MS2 run on TaW (Cmmm) finished: formation energy = -0.06 eV per atom
MACE-MPA-0 (machine-learned potential) run on Cu4OS (P-43m) finished: formation energy = -0.27 eV per atom
PBEsol run on Sr2Pd5Cd5 (P-6m2) (remark: doubtful: it includes the strain energy of another functional's geometry) finished: formation energy = -0.39 eV per atom
LDA run on Mn2CoNi (P4/mmm) finished: formation energy = 0.19 eV per atom
PBE run on RuNiAgAl2 (I4mm) finished: formation energy = -0.23 eV per atom
PBE+D3(BJ) run on Mo4Se5Te3 (P3m1) finished: formation energy = -0.50 eV per atom
r2SCAN run on platinum silicide (F-43m) finished: formation energy = -0.42 eV per atom; vs experiment: PtSi (Pnma): formation enthalpy = -120 kJ/mol (298.15 K)
LDA run on Ca2Br3I (P-6m2) finished: formation energy = -2.05 eV per atom